## YTiN₂ [C2/m]
HSE06 hybrid DFT results
volume: 11.5 Å³/atom

## ZnInNO [Pmc2₁]
PET-OMat-S (machine-learned potential) results
volume: 14.4 Å³/atom

## Zr₄SnC₂As [P6̄m2]
SG4 results
volume: 16.8 Å³/atom

## ZnCu₂ [Fd3̄m]
r2SCAN meta-GGA results
volume: 12.8 Å³/atom

## Gd₃GaO₆ [R3]
MACE-MPA-0 (machine-learned potential) results
volume: 13.9 Å³/atom
experiment: Gd3GaO6 (Cmc21): volume = 13.90 Å³/atom (293 K, diffraction)

## In₄AlGaN₆ [Pm], -1% [100] uniaxial strain
r2SCAN meta-GGA results
volume: 13.8 Å³/atom

## SnGe₃Si [Imm2]
PET-OMAD-S (machine-learned potential) results
volume: 24.3 Å³/atom

## Hf₃MoC₄ [Pmmm]
r2SCAN meta-GGA results
volume: 11.9 Å³/atom

## TmBi₂O₄Br [P4/mmm]
PBEsol+U results
volume: 16.8 Å³/atom
experiment: volume = 16.95 Å³/atom (diffraction)

## 2H-YCuO2 [P63/mmc], +1.6% biaxial strain in the (10-10) plane
WC results
volume: 15.4 Å³/atom

## CaLaAsS [R3m]
PET-OMAD-S (machine-learned potential) results
volume: 26.0 Å³/atom

## BaInAlGe2 [P3m1]
PET-OMat-S (machine-learned potential) results
volume: 27.6 Å³/atom

## MgHfAg₄ [Cmmm], at p = 3 GPa
DFT (PBEsol) results
volume: 17.1 Å³/atom

## TeSe₂ [C2], -0.8% [010] uniaxial strain
r2SCAN+D3(BJ) results
volume: 28.9 Å³/atom

## pyrochlore In₂Ge₂O₇
MACE-MPA-0 (machine-learned potential) results
volume: 10.9 Å³/atom
experiment: In2Ge2O7 (C2/m): volume = 12.73 Å³/atom (300 K, diffraction)

## Ga₃B₂As₄Sb [Imm2]
r2SCAN meta-GGA results
volume: 19.9 Å³/atom